HSE gives digallium pentatelluride (I4/m) a calculated min. direct gap of 1.56 eV, a calculated band gap including spin-orbit coupling of 1.45 eV and a calculated Eg^dir (with SOC) of 1.49 eV. Experimentally, Ga2Te5 (I4/m) has a smallest direct gap of 1.36 eV (film, optical absorption corrected for scattering).